* Nd2Fe17N3 in R-3m: r2SCAN mean atomic volume 12.8 Å³/atom
* In2 Ni2 Th1 in #11: r2SCAN mean atomic volume 19.9 Å³/atom
* Ge3 Se4 in #19: r2SCAN+rVV10 mean atomic volume 25.9 Å³/atom
* Ca2 Pb1 Sn1 Te4 in #119: HSE06 mean atomic volume 33.1 Å³/atom
* Al1 Fe1 Hf1 in #63: r2SCAN mean atomic volume 15.7 Å³/atom
* As1 Cd1 Na1 in #129: r2SCAN mean atomic volume 23.6 Å³/atom [measured: As1 Cd1 Na1 (Pnma): volume = 22.71 Å³/atom (diffraction)]
* Ca4YSe5 in R-3m: r2SCAN mean atomic volume 25.5 Å³/atom
* La2 Pd2 Sn1 in #15: r2SCAN mean atomic volume 24.4 Å³/atom
* As1 Cd1 P1 in #33: HSEsol mean atomic volume 24.5 Å³/atom
* CuO in P42/mmc: r2SCAN mean atomic volume 10.8 Å³/atom [measured: CuO (C2/c): volume = 9.85 Å³/atom (diffraction)]
* Ga3 Mg2 Ru1 in #194: r2SCAN mean atomic volume 16.5 Å³/atom
* CrB-type SrSi in #63: r2SCAN mean atomic volume 27.7 Å³/atom [measured: volume = 27.64 Å³/atom (diffraction)]
* In1 Ti1 in #123: r2SCAN mean atomic volume 19.2 Å³/atom
* Cd1 Mg2 O3 in #164: HSE06 mean atomic volume 10.5 Å³/atom
* half-Heusler ZrPdPb: r2SCAN mean atomic volume 22.2 Å³/atom
* Ga1 Si1 Ta3 in #65: r2SCAN mean atomic volume 16.0 Å³/atom